DFT results

Crystal & Symmetry & Case & experiment & Functional & Result \\
\hline
WSSe & Cm & - & WSSe (alloy, P63/mmc): optical gap = 1.77 eV (1 layer, micro-photoluminescence peak) & rev-vdW-DF2 & calculated smallest direct gap 1.439 eV \\
CsMg4SbAs2 & P4/mmm & +2% biaxial strain in the (100) plane, other dimensions held & - & DSH & calculated band gap 1.77 eV \\
ordered LaIr$_2$Ge$_{0.5}$Si$_{1.5}$ & P$\bar{4}$m2 & - & - & N12 & energy of formation -1.07 eV/atom \\
HfZrIr6B & F-43m & +3% biaxial strain in the (001) plane & - & PBEsol & volume 14.8 Å³/atom \\
C$_8$H$_6$BrN$_3$O$_2$ & P$\bar{1}$ & +2.4% equibiaxial strain in (001) & - & DD-r2SCANH & calculated band gap 5.35 eV \\
Ag2 Si2 U1 & P4/nmm & - & - & rVV10 & net moment 0.50 μB/atom \\
ordered Mg$_{0.4}$Zn$_{0.6}$Se & Imm2 & using the Mg$_2$Zn$_3$S$_5$ cell parameters & - & HSE06 & mean distance to the nearest neighbour 2.373 Å; mean distance from the Se site to its 4 nearest neighbours 2.389 Å \\
Cu1 Ni2 Sn1 & P4/mmm & - & - & WC & density of states within about 0.2 eV of the Fermi level 0.566 states/eV per atom; mean Fermi velocity 4.523 10⁵ m/s \\
YBO3 & R-3c & - & YBO3 (Cmcm): volume = 10.89 Å³/atom (diffraction) & PBEsol & volume 11.7 Å³/atom \\
Ir2 Ni1 W3 & P4/mmm & - & - & r2SCAN & density of states within about 0.2 eV of the Fermi level 0.618 states/eV per atom; shear modulus (Hill average) 164.8 GPa; Young's modulus (Hill average) 423.6 GPa; elastic constant C11 655.4 GPa; elastic constant C12 116.5 GPa; elastic constant C13 231.5 GPa \\
Cl8 Hg2 K2 Pd1 & C2/m & - & - & r2SCANh & calculated smallest direct gap 2.988 eV \\
Ba3La6CoRu2 & P-31m & - & - & r2SCAN & density 5.444 g/cm³; mean distance to the nearest neighbour 3.163 Å; lattice constant a 7.306 Å; lattice constant c 9.941 Å; mean distance from the Ru site to its 6 nearest neighbours 2.839 Å \\
As1 Ga5 In1 Sb5 & P3m1 & - & - & r2SCAN & lattice constant a 4.335 Å; lattice constant c 21.23 Å; density 5.513 g/cm³; mean distance to the nearest neighbour 2.622 Å \\
In3 Ti2 & Fdd2 & - & - & AM05 & calculated band gap 0.00 eV \\
HfIr5Al4 & P4/mmm & - & - & BLYP & calculated band gap 0.00 eV \\
Au3 Mn2 & I4/mmm & +1% equibiaxial strain in (001) & - & rSCAN & net moment 1.72 μB/atom \\